Task: estimate the EAM (force field) result for tetragonal Fe₅Co₂Ni [#139] (+2% (001) biaxial strain).
Answer: volume per atom 11.6 Å3/atom

Task: estimate the DFT-PBEsol result for trigonal MgLuNi₂P₂ [#164] (lattice fixed to that of MgLaNi₂P₂).
Answer: DOS within ~0.2 eV of E_F 0.596 states/eV per atom

Q: What does DFT-PBEsol give for tetragonal BaLi₂HfSe₄ [#121]?
A: The total (electronic + ionic) dielectric constant is 10.3.

Task: estimate the MACE-MPA-0 (machine-learned potential) result for tetragonal AgCu₂GaTe₄ [#121] (-1% (001) biaxial strain).
Answer: strain energy E_s 0.749 meV atom⁻¹ and average of the two in-plane principal stresses (tension taken as positive) -0.415 GPa

Q: What does DFT-HSE06 give for rhombohedral ScBiS₃ [#161]?
A: The volume per atom is 24.0 Å3/atom.

Task: estimate the DFT-PBEsol result for monoclinic NbMo₃ [#11].
Answer: DOS within ~0.2 eV of E_F 0.753 states/eV per atom

Q: What does DFT-PBEsol give for hexagonal NbW₄CrN₆ [#187] ((0001)-layered antiferromagnetic order)?
A: The magnetization M is 0.00 μ_B/atom.

Q: What does DD-r2SCANH give for hexagonal Na₃Ba₃As₂Bi [#189] (pressurized to 4.5 GPa)?
A: The theoretical E_gap is 1.49 eV.

Q: What does DFT-r2SCAN give for tetragonal Cu₉Hg₂Ge [#123]?
A: The density is 10.89 g/cm3, the nearest-neighbor distance averaged over all atoms is 2.616 Å, the unit cell dimension a is 3.793 Å, the unit cell dimension c is 11.09 Å and the mean distance d_avg of the 12 nearest atoms from the Hg site is 2.693 Å.

Q: What does DFT (LDA) give for monoclinic ordered Ga₀.₈Al₀.₂Sb [#8] (+1.6% (11-20) biaxial strain)?
A: The strain energy E_s is 5.298 meV atom⁻¹ and the average of the two in-plane principal stresses (tension taken as positive) is 1.842 GPa.

Q: What does WC give for tetragonal Co₄CuAg [#123]?
A: The DOS within ~0.2 eV of E_F is 0.938 states/eV per atom, the spin polarization near E_F is -62.82 % and the highest spin magnetic moment among all atomic sites is 1.650 Bohr magnetons.

Task: estimate the rev-vdW-DF2 result for Ti2TaSiGe5 [C2] (remark: doubtful: it includes the strain energy of another functional's geometry).
Answer: heat of formation -0.33 eV per atom

Task: estimate the revM06 result for triclinic C₂₄H₁₅F₆O₈BiS₈ [#2].
Answer: theoretical smallest direct gap 2.118 eV

Task: estimate the MVS result for monoclinic Sr₃WO₆ [#12] (+2% (010) biaxial strain).
Answer: electron band mass 1.00 mₑ

Q: What does DFT-PBEsol give for hexagonal Ni₇Ge [#187] (+1.2% (0001) biaxial strain)?
A: The magnetization M is 0.31 μ_B/atom.

Q: What does DFT-PBEsol give for CuAu-ordered GaP₀.₅As₀.₅ (-2% (001) biaxial strain) (remark: doubtful)?
A: The n_avg (long-wavelength limit, mean over directions) is 3.459.

Q: What does DFT-r2SCAN give for VTe [Cmcm] (remark: doubtful: it includes the strain energy of another functional's geometry)?
A: The heat of formation is -0.54 eV per atom.

Task: estimate the DFT-HSE06 result for tetragonal CaFe₂Si₂ [#139] (uniaxial strain ε = -3% along [001]) (remark: doubtful).
Answer: strain energy E_s -182.2 meV atom⁻¹ and σ (uniaxial, tension positive) -8.943 GPa

Q: What does DFT (LDA) give for Cs3TaSe3Te [Cmc21]?
A: The electron band mass is 0.91 mₑ.

Q: What does rev-vdW-DF2 give for trigonal WMo₂Se₄Te₂ [#156]?
A: The heat of formation is -0.46 eV per atom.

In experiments on MgTiO3 (R-3), the Debye temperature is 687 K (from elastic constants, from the density and sound velocities measured by Liebermann).
Task: estimate the DFT-HSE06 result for orthorhombic perovskite MgTiO₃.
Answer: elastic-constant Debye temperature T_D 839.1 K

Task: estimate the mBEEF result for rhombohedral PbSnZn₂Se₄ [#160].
Answer: DOS within ~0.2 eV of E_F 0.062 states/eV per atom

Task: estimate the MS-B86bl result for orthorhombic Mg₃MoN₄ [#31] (-0.75% (010) biaxial strain) (remark: doubtful).
Answer: m_h* (harmonic average over directions) 1.690 mₑ

Task: estimate the DFT-HSE06 result for tetragonal HgZr₂Mo [#123] (remark: doubtful: it includes the strain energy of another functional's geometry).
Answer: heat of formation -0.20 eV per atom